ScNaSe$_{2}$ [P$\bar{3}$m1, No. 164]; PBEsol+SOC; calculated band gap 1.04 eV
Ga$_{2}$Pt$_{2}$ScMg [P$\bar{3}$m1, No. 164]; r²SCAN+rVV10; calculated band gap 0.00 eV
La4Pb3SiO4 [I4mm]; BLYP; calculated band gap 0.00 eV
PbSnO3 [R3m]; HSE12s; calculated band gap 2.99 eV [measured: PbSnO3 (Fd-3m): band gap = 2.8 eV (powder, UV-vis diffuse reflectance)]
ZnTa$_{2}$Ti$_{3}$ [Cmmm, No. 65]; WC; calculated band gap 0.00 eV
TaTi$_{4}$C$_{4}$ [I4/m, No. 87]; LDA; calculated band gap 0.00 eV
NiRu [R$\bar{3}$m, No. 166]; r²SCAN; calculated band gap 0.00 eV
Zr$_{2}$HfSe$_{3}$Te$_{3}$ [P3m1, No. 156], external pressure of 3 GPa; HSE06+D3(BJ); calculated band gap 0.00 eV
NiGe2 [Pnnm], on the lattice of PtGe2; HISS; calculated band gap 0.00 eV
BiIn$_{2}$Sb [P4mm, No. 99]; HSEsol; calculated band gap 0.00 eV
Y2InCu3O6 [C2/m], at 4 GPa; HSE06; calculated band gap 3.34 eV
LuFrSe$_{2}$ [R$\bar{3}$m, No. 166], biaxially strained by -0.8% in the (10$\bar{1}$0) plane; HSE06; calculated band gap 2.60 eV
TaMoGe2Si2 [C2/m]; r²SCAN; calculated band gap 0.00 eV
AlGaMgO$_{4}$ [Imma, No. 74]; HSE06; calculated band gap 5.83 eV
AgBF4 [Cmcm]; DD-RSH-CAM; calculated band gap 9.85 eV
W$_{4}$Se$_{5}$Te$_{3}$ [P3m1, No. 156]; r²SCAN; calculated band gap 0.57 eV
ZnMgTe$_{2}$ [P$\bar{4}$m2, No. 115]; DD-r²SCANH; calculated band gap 2.85 eV
ScAsS [P4/nmm, No. 129]; PBEsol+SOC; calculated band gap 0.00 eV
CsRbAs2F8 [C2]; PBEsol+D3(BJ); calculated band gap 4.68 eV
GaB4As3PSb [P1]; HSE06; calculated band gap 1.52 eV
Sn$_{3}$SiGe$_{4}$ [Cm, No. 8], external pressure of 0.5 GPa; HSE06; calculated band gap 0.00 eV
GaP (gallium phosphide) [Cmc2$_{1}$, No. 36]; optB88-vdW; calculated band gap 1.26 eV [measured: GaP (phase not stated): band gap = 2.24 eV (indirect, approximate)]
Al$_{2}$ZnLaSi [I4mm, No. 107]; PBEsol; calculated band gap 0.00 eV
Ga$_{3}$BAs$_{4}$ [P$\bar{4}$m2, No. 115], same cell size and shape as Ga$_{3}$BP$_{4}$; r²SCAN0; calculated band gap 1.80 eV
TiMo$_{2}$Si$_{3}$ [Amm2, No. 38], +0.75% uniaxial deformation along [010]; r²SCAN+SOC; calculated band gap 0.00 eV
GeSi$_{4}$C$_{5}$ [Imm2, No. 44], same cell size and shape as SnSi$_{4}$C$_{5}$; PBEsol; calculated band gap 1.30 eV
Na$_{2}$RbCs$_{3}$P$_{2}$ [P3m1, No. 156]; evGW0@r²SCAN; calculated band gap 1.07 eV
Ru$_{2}$TiY [P4/mmm, No. 123]; LDA; calculated band gap 0.00 eV
NbV$_{6}$ [R$\bar{3}$, No. 148]; HSEsol (remark: doubtful: it relaxed to a cell whose proportions differ from the given one's by over 8%); calculated band gap 0.00 eV
ZrHf$_{4}$S$_{9}$Te [P3m1, No. 156]; SCAN+rVV10; calculated band gap 0.00 eV
Sn$_{4}$NiPd [R$\bar{3}$m, No. 166]; HSE06; calculated band gap 0.00 eV
In2GaAlSe4 [C2]; HISS; calculated band gap 2.00 eV